DFT results

Task: estimate the LDA result for Ba2ZnAl in R3m (remark: doubtful: it includes the strain energy of another functional's geometry).
Answer: enthalpy of formation -0.11 eV per atom

Task: estimate the r²SCAN result for the (100) CaPtSiGe2 surface in #107 (17.4 Å film).
Answer: DOS within ~0.2 eV of E_F 0.302 states/eV per atom

Task: estimate the WC result for the (11-20) BaPdCuGa surface in #160 (6.6 Å film).
Answer: DOS within ~0.2 eV of E_F 0.537 states/eV per atom

Task: estimate the GGA-PBEsol result for Ag2CdGeTe4 in #42.
Answer: length of lattice vector a 8.928 Å, b 8.954 Å, c 12.52 Å, crystallographic density D_x 6.049 g cm⁻³, mean nearest-neighbor separation 2.682 Å and average distance between Ag and its 4 nearest neighbours 2.720 Å

Task: estimate the r²SCAN result for neutral interstitial selenium in Y3CuSiSe7 in #173 (24-atom cell, from the pure elements).
Answer: formation enthalpy 2.11 eV

Task: estimate the GAM result for BaMgAg2In in #119.
Answer: DOS within ~0.2 eV of E_F 0.592 states/eV per atom

Task: estimate the HSE06 result for the (110) Fe2IrAl3 surface in #123 (8.2 Å film) (remark: doubtful).
Answer: WF 4.71 eV

Q: What does HSE06 give for a substitutional zirconium impurity at the barium site in Ba4BiSe2 in #141 (1 in 16)?
A: The ΔE_sub is 3.13 eV.

Task: estimate the GGA-PBEsol result for Ti4VGe3 in I4/mcm (remark: without LO-TO splitting).
Answer: maximum zone-center phonon frequency (no LO-TO splitting) 340 1/cm

Q: What does GGA-PBEsol give for the (010) ZrTiSiGe surface in #6 (12.9 Å film)?
A: The DOS within ~0.2 eV of E_F is 0.489 states/eV per atom.

Q: What does HSE06 give for a substitutional zinc impurity at the lithium site (site 1 of 2) in Föppl-structure LiO (1 in 36)?
A: The theoretical largest energy gap near the Fermi level is 3.135 eV, the theoretical occupied-unoccupied gap is 0.551 eV, the total spin magnetic moment of the cell is 1 Bohr magnetons and the maximum local spin moment is 0.073 Bohr magnetons.
In the lab, undoped LiO (P63/mmc) shows an optical gap of 3.0 eV (powder, 295 K, UV/Vis diffuse reflectance).

Task: estimate the HSE06 result for a (110)-cut slab of Zr3RhN (about 9 Å thick (on the ordered crystal's own axes), with Hf for the outermost Zr) (remark: doubtful: this k-mesh is coarse for a metal).
Answer: WF 3.44 eV

Q: What does SOGGA give for a neutral copper vacancy defect (12-fold site) in Ag7Cu3 in #166 (40-atom cell, Cu-rich) (remark: doubtful: it includes the strain energy of another functional's geometry)?
A: The formation enthalpy is 1.20 eV.

Task: estimate the PBEsol+D3 result for the (11-20) surface of MgCu2Se2 in R-3m (3.9 Å film).
Answer: VBM depth below vacuum 5.06 eV

Q: What does BEEF-vdW give for a neutral gallium vacancy defect (site 1 of 3) in ZrCu6Ga6 in #12 (26-atom cell, from the pure elements) (remark: doubtful: it includes the strain energy of another functional's geometry)?
A: The formation enthalpy is 1.47 eV.

Task: estimate the rev-vdW-DF2 result for La3BiSe2 in #164.
Answer: DOS within ~0.2 eV of E_F 0.527 states/eV per atom